DFT results

r²SCAN run on triclinic Cd2ZnMg3S4Se2 (P1) finished: calculated band gap = 2.67 eV
PET-MAD-S 1.6 (machine-learned potential) run on chalcopyrite CdSiAs2 finished: formation energy per atom = -0.20 eV atom⁻¹ [observed: formation enthalpy -74.5 kJ/mol, or -0.193 eV/atom]
HSE06+D3 run on orthorhombic C13H6F3I2N (P2_12_12_1), 4 GPa finished: calculated lowest direct band-gap energy E_dir = 2.705 eV, hole effective mass m_h* harmonically averaged over directions = 1.231 m₀
PBEsol+SOC run on triclinic Cd2CoC10N4O8H14Cl4 (P-1) finished: largest atomic spin magnetic moment = 2.603 μ_B, largest absolute orbital contribution to an atom's magnetic moment = 0.131 μ_B
HSE06 run on trigonal NiKO6I (P312) finished: volume per atom = 14.3 Å3/atom
PBEsol run on tetragonal ScGdSi (I4/mmm) finished: volume per atom = 22.4 Å3/atom
AM05 run on cubic GeO2 (Pa-3) finished: bulk elastic modulus = 256 GPa [observed: GeO2 (P42/mnm): bulk modulus 259 GPa (single crystal, ultrasonics)]
PBEsol run on trigonal CdCrO6I (P-31m) (remark: doubtful) finished: N(E) within ~0.4 eV of E_F = 0.432 states/eV per atom, degree of spin polarisation around E_F = 50.61 %
PBEsol+DMFT run on rhombohedral PdPt3S8 (R-3m) finished: largest local d moment surviving at long times in the paramagnet = 0.000 μ_B, max. d-shell μ_inst = 1.006 μ_B
r2SCAN-L run on tetragonal InAu2Pu2 (P4/mbm) (remark: not the ground state) finished: calculated band gap = 0.00 eV
PBEsol run on Hf2ZrTiO8 (Pm), +3% uniaxial strain along [001] finished: electron band mass = 1.33 m₀
MGGAC run on FeNb2TeS5 (Cm) finished: calculated band gap = 0.00 eV